{"compound": "Mo6GaSi", "space_group": "Pm-3", "method": "rev-vdW-DF2", "formation energy [eV/atom]": -0.24}
{"compound": "Al4AsSb3", "space_group": "R3m", "method": "PBEsol", "volume [A^3/atom]": 27.5}
{"compound": "SrMg2Sb2", "space_group": "I4/mmm", "system": "fixed SrMg2Bi2 cell", "method": "PBEsol", "threshold energy for strong absorption (10 per micrometer) [eV]": 1.521, "optical reflectivity at a wavelength of 589 nm [%]": 47.49, "real part of the complex refractive index at 589 nm": 4.626, "extinction coefficient κ (λ = 589 nm)": 1.894, "real part of the complex refractive index at 193 nm": 0.585, "extinction coefficient κ (λ = 193 nm)": 1.965}
{"compound": "Mg2CdZnS4", "space_group": "Amm2", "method": "HLE16", "hole eff. mass (directional harmonic avg.) [m0]": 0.909}
{"compound": "HfRhCuSn", "space_group": "F-43m", "method": "r2SCAN", "remark": "without LO-TO splitting", "ω_max(Γ) [cm-1]": 165}
{"compound": "CdHg3ZnSe5", "space_group": "Imm2", "method": "PBEsol", "remark": "without LO-TO splitting", "ω_max(Γ) [cm-1]": 199}
{"compound": "Mg2AuSn", "space_group": "P4/mmm", "method": "LDA", "formation energy [eV/atom]": -0.40}
{"compound": "ZnHfN2", "space_group": "I-42d", "method": "r2SCAN", "volume [A^3/atom]": 13.4}
{"compound": "Li2TlP", "space_group": "Fm-3m", "method": "mTASK", "electron effective mass m* [m0]": 0.09}
{"compound": "LiZrPtGa", "space_group": "F-43m", "system": "(001) in-plane biaxial strain of +4.5%", "method": "SCAN+rVV10", "strain energy [meV atom⁻¹]": 37.63, "mean in-plane stress (negative in compression) [GPa]": 8.555}
{"compound": "TiZnB", "space_group": "P-3m1", "method": "PBEsol", "volume [A^3/atom]": 12.2}
{"compound": "Rb2PdF3Cl", "space_group": "Amm2", "system": "strained +4.5% in shear between [001] and [010]", "method": "r2SCAN", "strain energy [meV atom⁻¹]": 1.895, "shear stress [GPa]": 0.602}
{"compound": "Sr2SeTe", "space_group": "R-3m", "method": "PBEsol", "lowest q = 0 optical phonon frequency ν_opt (minus sign if imaginary) [cm-1]": 97.75, "average ε_∞": 5.914, "long-wavelength refractive index n_∞ averaged over polarisation directions": 2.432, "double refraction (n_e − n_o)": -0.012}
{"compound": "MgZnGeS4", "space_group": "I-4", "system": "-1.2% uniaxial strain along [110]", "method": "PBEsol", "strain energy [meV atom⁻¹]": 0.603, "σ (uniaxial, tension positive) [GPa]": -0.765}
{"compound": "NbO", "space_group": "Pm-3m", "system": "+2% biaxial strain in the (110) plane", "method": "HSE06", "volume [A^3/atom]": 12.7, "lab value": "unstrained NbO (Pm-3m): volume 12.44 Å³/atom (diffraction)"}
{"compound": "AuPO4", "space_group": "I-4", "method": "optB88-vdW", "remark": "doubtful: it includes the strain energy of another functional's geometry", "formation energy [eV/atom]": -1.17}
{"compound": "zincblende HgTe", "system": "(001) in-plane biaxial strain of -4.5%", "method": "r2SCAN+SOC", "volume [A^3/atom]": 34.2, "lab value": "unstrained HgTe (F-43m): volume 33.70 Å³/atom (diffraction)"}
{"compound": "TlCdBiCl6", "space_group": "P312", "method": "MACE-MPA-0 (machine-learned potential)", "elastic stiffness constant C44 [GPa]": 5.25, "polycrystalline Poisson's ratio ν (Hill average)": 0.331, "polycrystalline longitudinal sound velocity [km s⁻¹]": 2.317, "polycrystalline shear wave velocity [km s⁻¹]": 1.166, "θ_D from the mean sound velocity [K]": 119.8}
{"compound": "KY2F7", "space_group": "Cmmm", "method": "r2SCAN+D3(BJ)", "volume [A^3/atom]": 16.8}
{"compound": "NaGdSe2", "space_group": "R-3m", "system": "(0001) in-plane biaxial strain of -2.4%", "method": "PET-OMat-S (machine-learned potential)", "volume [A^3/atom]": 25.8}
{"compound": "SrPdCd4", "space_group": "P-6m2", "method": "HSE06", "formation energy [eV/atom]": -0.39}
{"compound": "V4SnTe8", "space_group": "F-43m", "method": "r2SCAN", "remark": "doubtful", "formation energy [eV/atom]": -0.47}
{"compound": "cotunnite HfO2", "system": "(001) in-plane biaxial strain of -1.2%", "method": "GW (G0W0 from r2SCAN)", "theoretical minimum vertical band gap [eV]": 4.860, "lab value": "unstrained HfO2 (monoclinic, P21/c): smallest direct gap 5.61 eV (powder, 300 K, diffuse reflectance)"}
{"compound": "Ag2HfWO6", "space_group": "R-3", "method": "PBEsol", "remark": "doubtful: two programs disagree under PBEsol", "lowest q = 0 optical phonon frequency ν_opt (minus sign if imaginary) [cm-1]": 63.20}
{"compound": "cubic CaSiO3 perovskite", "space_group": "Pm-3m", "system": "under biaxial strain of +4.5% in the (110) plane, other dimensions fixed", "method": "B1WC", "lowest q = 0 optical phonon frequency ν_opt (minus sign if imaginary) [cm-1]": 138.1}
{"compound": "C54 TiSi2", "space_group": "Fddd", "system": "+2% biaxial strain in the (010) plane, other dimensions held", "method": "r2SCAN", "electron-phonon coupling constant λ": 0.323, "300 K electron mean free path [nm]": 10.54}
{"compound": "AgIn2", "space_group": "Fm-3m", "system": "fixed CuIn2 cell", "method": "r2SCAN", "remark": "without LO-TO splitting", "ω_max(Γ) [cm-1]": 178}
{"compound": "AgCu3", "space_group": "Pmmm", "method": "SCAN", "remark": "doubtful: it includes the strain energy of another functional's geometry", "formation energy [eV/atom]": 0.08}
{"compound": "La2Co2PbSi", "space_group": "P4mm", "method": "r2SCAN", "total magnetic moment per atom [μ_B/atom]": 0.51}
{"compound": "HgZn3S2Se2", "space_group": "Cmm2", "method": "HISS", "bulk modulus B_0 [GPa]": 71}
{"compound": "MnAgF6", "space_group": "R-3", "method": "LDA", "remark": "doubtful: it includes the strain energy of another functional's geometry", "formation energy [eV/atom]": -2.01}
{"compound": "BaSrW2O8", "space_group": "I-4m2", "method": "DSH", "theoretical minimum vertical band gap [eV]": 8.415}